DFT results

| compound | space group | system | method | result | expt. |
|---|---|---|---|---|---|
| rhombohedral Ca$_2$Mg$_2$Cd$_2$NiO$_7$ | R$\bar{3}$m, no. 166 | - | HSE06 hybrid DFT | calculated least direct gap 2.64 eV | - |
| tetragonal TlPbOF | P4/nmm, no. 129 | - | HSE06 hybrid DFT | calculated least direct gap 3.36 eV | - |
| chalcopyrite MgSnP$_2$ | - | - | HSE06 hybrid DFT | calculated least direct gap 2.11 eV; calculated band gap with spin-orbit coupling 2.09 eV | - |
| monoclinic Ba$_4$Zn$_3$Fe$_2$Si$_3$O$_{16}$ | P2$_1$, no. 4 | - | HSE06 hybrid DFT | calculated least direct gap 3.16 eV | - |
| trigonal Be(SCN)$_2$ | P3m1, no. 156 | - | HSE06 hybrid DFT | calculated least direct gap 1.37 eV | - |
| tetragonal AlAgCs$_2$As$_2$ | P4$_2$/m, No. 84 | - | HSE06 hybrid DFT | calculated least direct gap 2.26 eV | - |
| FeMoO3 | C2/m, #12 | - | HSE06 hybrid DFT | calculated least direct gap 1.06 eV; density 5.72 g/cm³; energy above competing phases 74 meV/atom | - |
| cubic PbSnTe$_2$ | Fd$\bar{3}$m, no. 227 | - | HSE06 hybrid DFT | calculated least direct gap 0.64 eV | - |
| β-BFO | - | - | HSE06 hybrid DFT | calculated least direct gap 2.97 eV; density 8.73 g/cm³ | BiFeO3 (rhombohedral R3c): density 8.33 g/cm³ (powder, X-ray density, XRD Rietveld) |
| orthorhombic AlVBO$_4$ | Imma, no. 74 | - | HSE06 hybrid DFT | calculated least direct gap 3.27 eV | - |
| BaCaSi | Pnma | - | HSE06 hybrid DFT | calculated least direct gap 0.64 eV | - |
| monoclinic La$_2$AlSe$_5$ | P2$_1$/m, no. 11 | - | r²SCAN+rVV10 | calculated least direct gap 1.23 eV | - |
| CaCu2O2 | I41/amd | - | HSE06 hybrid DFT | calculated least direct gap 2.75 eV | - |
| monoclinic C$_{15}$H$_7$N$_5$Se | P2$_1$, no. 4 | - | HSE06 hybrid DFT | calculated least direct gap 1.08 eV | - |
| K2LiSb3O9 | Pn-3 | - | HSE06 hybrid DFT | calculated least direct gap 4.02 eV | - |
| monoclinic CuMg$_4$V$_2$O$_{10}$ | C2, no. 5 | - | r²SCANh | calculated least direct gap 1.76 eV; density 3.92 g/cm³; energy above competing phases 85 meV/atom | - |
| tetragonal LiBe$_4$P$_3$ | I4mm, no. 107 | - | HSE06 hybrid DFT | calculated least direct gap 1.72 eV | - |
| TeF4 | C2221 | no spin | r²SCAN+rVV10 | calculated least direct gap 5.07 eV | - |
| monoclinic Cs$_3$AgAu$_2$As$_2$ | C2/m, no. 12 | - | HSE06 hybrid DFT | calculated least direct gap 1.85 eV | - |
| triclinic Sc(AsF$_6$)F$_2$ | P$\bar{1}$, no. 2 | - | HSE06+D3 | calculated least direct gap 8.03 eV; density 2.82 g/cm³ | - |
| Fe2(S2)(SO4)2·22H2O | P-1 | - | r²SCAN+rVV10 | calculated least direct gap 1.06 eV | - |
| BaZnPtTe3 | Pmn21 | - | r2SCAN meta-GGA | calculated least direct gap 1.27 eV | - |
| MoS3 | R-3 | - | HSE06 hybrid DFT | calculated least direct gap 1.01 eV; calculated band gap with spin-orbit coupling 0.82 eV | - |
| InAlSe2S | I41/amd | - | r²SCAN+rVV10 | calculated least direct gap 1.10 eV | - |
| MgInAlSiS6 | P31, #144 | - | HSE06 hybrid DFT | calculated least direct gap 3.52 eV | - |
| orthorhombic Ge$_2$SeS | Pnma, no. 62 | - | HSE06 hybrid DFT | calculated least direct gap 0.41 eV; calculated band gap with spin-orbit coupling 0.38 eV | Ge2SeS (alloy, Pnma): smallest direct gap 1.38 eV (polarised absorption and photoreflectance), band gap 1.38 eV (polarised absorption and photoreflectance) |
| monoclinic Ra$_2$TiO$_4$ | P2$_1$/c, no. 14 | - | HSE06 hybrid DFT | calculated least direct gap 5.42 eV; density 7.04 g/cm³; energy above competing phases -66 meV/atom | - |
| monoclinic Sr$_3$CaH$_6$F$_2$ | Pm, no. 6 | - | HSE06 hybrid DFT | calculated least direct gap 5.24 eV; calculated band gap with spin-orbit coupling 4.72 eV | - |
| orthorhombic KCuS | Cmcm, no. 63 | - | HSE06 hybrid DFT | calculated least direct gap 2.67 eV | - |
| defect stannite zinc selenogallate | I$\bar{4}$2m, no. 121 | - | HSE06 hybrid DFT | calculated least direct gap 2.07 eV; density 5.08 g/cm³; energy above competing phases 9 meV/atom | band gap 2.32 eV (defective stannite, single crystal, 298 K, optical absorption); ZnGa2Se4 (phase not stated): density 5.21 g/cm³ (defect chalcopyrite structure uncertain) |
| monoclinic YSc$_3$O$_6$ | P2$_1$/m, no. 11 | - | HSE06 hybrid DFT | calculated least direct gap 4.27 eV | - |
| tetragonal CsBa$_2$Be$_2$(BC$_4$O$_{12}$)(CO$_3$)$_2$ | I$\bar{4}$2d, no. 122 | - | HSE06 hybrid DFT | calculated least direct gap 6.73 eV; density 3.31 g/cm³; energy above competing phases 26 meV/atom | - |